BiMn3Te2 (R-3m, no. 166) was studied in r2SCAN, where its E_f equals -0.34 eV/atom.
Within r2SCAN+rVV10, beta-ReCl4 (P2/c) is found to have an E_f of -0.90 eV/atom.
AgHgVO4 (C2) was studied in r2SCAN, where its E_f equals -1.42 eV/atom.
Within r2SCAN+U+rVV10, Cl3TlV (P6_3/mmc, no. 194) is found to have an E_f of -1.46 eV/atom.
K3NbSe4 (Cmc2_1, no. 36) was studied in PBE, where its E_f equals -1.12 eV/atom.
CSc2Sn (P6_3/mmc, no. 194) was studied in r2SCAN, where its E_f equals -0.79 eV/atom.
Within r2SCAN, Cr5NaSe2Te6 (C2/m, no. 12) is found to have an E_f of -0.63 eV/atom.
Within r2SCAN, Rh2CoSn (Fm-3m) is found to have an E_f of -0.26 eV/atom.
manganese(III) chloride (Fddd, no. 70) was studied in r2SCAN, where its E_f equals -1.35 eV/atom.
γ-indium monoselenide (R3m, no. 160) was studied in r2SCAN, where its E_f equals -0.68 eV/atom. As measured, InSe (R3m) has a formation enthalpy of -118 kJ/mol (at 298 K).
Within r2SCAN+rVV10, ordered K0.5Na0.5YTe2 (R-3m, no. 166) is found to have an E_f of -1.62 eV/atom.
KP2S7V (C2, no. 5) was studied in r2SCAN, where its E_f equals -0.75 eV/atom.